Calculated properties

When rhombohedral TiBaO3 (uniaxial strain ε = -3% along [0001]) is calculated with PBE0, the calculated minimum direct band gap is 4.474 eV. In the lab, unstrained TiBaO3 (tetragonal, P4mm) shows a smallest direct gap of 3.13 eV (single crystal, 298 K, from k^2 extrapolation, optical absorption edge).

We ran WC on ZrSiC2 [P3m1, trigonal] and found that its hole effective mass mh* harmonically averaged over directions is 0.727 m_e.

We ran PBEsol on GeSi2O6 [C2, monoclinic] (remark: without LO-TO splitting) and found that its highest optical phonon frequency at Γ is 1091 cm-1.

When rock-salt ScN [Fm-3m] is calculated with LDA, the cell volume per atom is 10.8 Å³/atom. In the lab, it shows a volume of 10.94 Å³/atom (diffraction).